Simulation summary

Formula  Space group  Case  Functional  Volume [Å³ per atom]  observed
scandium vanadium cobalt boride (Sc₂VCo₅B₂)  P4/mbm  -  GGA-PBE  11.2  -
tantalum vanadium sulfide (TaVS₅)  Cmmm  -  PET-MAD-S 1.6 (machine-learned potential)  31.6  -
C54 titanium disilicide  Fddd  -1% (001) biaxial strain  MACE-MPA-0 (machine-learned potential)  13.8  unstrained TiSi2 (Fddd): volume 14.14 Å³/atom (diffraction)
tin cobalt zinc sulfide (Sn₂CoZnS₄)  P4/mmm  -  GGA-PBEsol  23.2  -